First-principles data

We ran r2SCAN on SnZrSe₄ (Cmmm) (under 3 GPa) and found that its volume is 25.9 Å³ per atom.
We ran LDA on 24R-SiC (R3m) (+1.5% uniaxial strain along [0001]) and found that its volume is 10.3 Å³ per atom. Measurements on unstrained SiC (24-layer polytype, R3m) find a volume of 10.37 Å³/atom (diffraction).
We ran PBEsol on MnGa2O4 (Fd-3m) (-3% uniaxial strain along [110]) and found that its volume is 10.6 Å³ per atom.
When InGaAsSb (C2/m) (under 2 GPa) is calculated with PBEsol, the volume is 21.8 Å³ per atom.
When MgNi₃O₄ (Pm3̄n) is calculated with r2SCAN, the volume is 9.2 Å³ per atom.
When rock salt yttrium monobismuthide is calculated with AM05, the volume is 30.4 Å³ per atom.
When ordered Sn₁.₅Ge₀.₅C (I4̄m2) (+0.75% uniaxial strain parallel to [110]) is calculated with PET-OMAD-S (machine-learned potential), the volume is 19.6 Å³ per atom.
When half-Heusler titanium cobalt antimonide (-1.2% uniaxial strain parallel to [110]) is calculated with PBEsol, the volume is 16.3 Å³ per atom.